Crystal, Space group, expt., Functional, Bulk modulus [GPa]
GaAlIn2O6, R3, -, DFT-PBEsol, 179
Os8ScLu3, No. 156, -, PET-OMat-S (machine-learned potential), 220
BiSbSeTe2, P2/m, -, rev-vdW-DF2, 32
ordered LiZnSb0.5P0.5, No. 115, -, DFT-PBEsol, 56
3C-SiC, F-43m, bulk modulus = 224 GPa (β (cubic)), rSCAN, 228
Au, No. 225, "bulk modulus = 167 GPa (fcc, ultrasonic)", DFT-PBE, 140
AlScY2O6, No. 146, -, DFT-PBEsol, 170
Sn6Cu3AuPd2, No. 146, -, PET-MAD-S 1.6 (machine-learned potential), 88
Al4V7TiC4, No. 6, -, PET-MAD-S 1.6 (machine-learned potential), 162
SrCuNiAs2, I-4m2, -, PET-OMat-S (machine-learned potential), 72
ordered AlSb0.75As0.25, No. 215, -, PET-MAD-S 1.6 (machine-learned potential), 54
cubic antiperovskite Ca3GeO, Pm-3m, -, DFT (LDA), 71
HfSn2Se6, C2/m, -, MACE-MPA-0+D3(BJ) (machine-learned potential), 27
ordered LiTa0.5Nb0.5O3, No. 146, -, DFT-PBE, 113
GaScZnO4, No. 74, -, r²SCAN+D3(BJ), 180
Al3Tl3P3SbAs2, No. 157, -, PET-OMat-S+D3(BJ) (machine-learned potential), 58
MgGeN2, No. 160, -, DFT-PBEsol, 139
Au2Pd2PtNi3, No. 42, -, EAM (force field), 166
AgLaF4, No. 166, -, PBEsol+D3(BJ), 71
Al2InGaTe3Se, Immm, -, SevenNet-l3i5 (machine-learned potential), 41
In3Ga5N8, P3m1, -, PET-OMat-S (machine-learned potential), 143
ordered Al0.5Ga0.5P0.25As0.5Sb0.25, No. 3, -, DFT-r2SCAN, 71
ordered ScAl0.5Ga0.5O3, No. 146, -, DFT-PBEsol, 189
ordered MgSn0.5Si0.5N2, No. 7, -, PET-OMat-S+D3(BJ) (machine-learned potential), 142